compound  space group  case  functional  result  measured
SrMg2 Laves phase  -  -  DFT (PBEsol)  mean atomic volume 30.4 Å3/atom  volume 31.40 Å³/atom (diffraction)
monoclinic BiSb3SeTe5  Cm  2D slab, 1 monolayer  r2SCAN+rVV10  VBM depth below vacuum 5.12 eV  -
orthorhombic zinc monoarsenide (010) surface  Pbca  film thickness 11.0 Å  PW91  VBM depth below vacuum 4.78 eV  -
cubic zinc sulfide (110) surface  -  film thickness 5.7 Å  DFT (PBEsol)  average nearest-neighbour interatomic distance 2.268 Å; slab thickness between the outermost nuclei 4.042 Å; smallest interatomic separation 2.246 Å  -
orthorhombic WMoN2  Pmm2  Nb at the Mo position, 1-in-8 replacement  DFT (PBEsol)  density of states within about 0.4 eV of the Fermi energy 0.510 states/eV per atom  -
orthorhombic TiTaN (100) surface  Cmmm  film thickness 14.0 Å  DFT (PBE)  surface energy γ 2.25 J/m²  -
rhombohedral MgZnGe2O6  R3  -  rigid-ion Morse (force field)  G_H 89.67 GPa; Hill-averaged Young's modulus 232.3 GPa; elastic tensor component C11 383.4 GPa; elastic tensor component C12 147.9 GPa; elastic tensor component C13 88.79 GPa; elastic tensor component C33 309.1 GPa  -
monoclinic In3Ga3Sb5As  Cm  -  DFT (r2SCAN)  mean atomic volume 30.8 Å3/atom  -